Simulation summary

- simple cubic elemental bismuth (Pm-3m, cubic), at 2 GPa: PBE+SOC volume 34.5 Å³ per atom [experimental value: Bi (R-3m) at ambient pressure: volume 34.99 Å³/atom (4 K, diffraction)]
- AlGa2As3 (I-4m2, tetragonal), +1% biaxial strain parallel to (001): GFN1-xTB (tight binding) volume 23.4 Å³ per atom